ordered Ga1.5Al0.5O3 (Cm), -0.75% uniaxial strain along [001] | PBE+D3 | calculated direct gap Eg,dir 2.448 eV [experiment: Ga1.5Al0.5O3 (alloy, monoclinic beta, C2/m): band gap = 5.15 eV (film, XPS energy loss onset)]
cubic boron nitride | hybrid DFT (HSE06) | calculated direct gap Eg,dir 10.61 eV [experiment: BN (hexagonal layered, P63/mmc): smallest direct gap = 6.36 eV (film, 300 K, photocurrent excitation spectroscopy)]
HfZrSeS3O2, freestanding sheet, +1% biaxial strain in its plane | HSEsol | calculated direct gap Eg,dir 2.438 eV
InAlS3 (Cm), -3% uniaxial strain along [010] | TASK | calculated direct gap Eg,dir 2.705 eV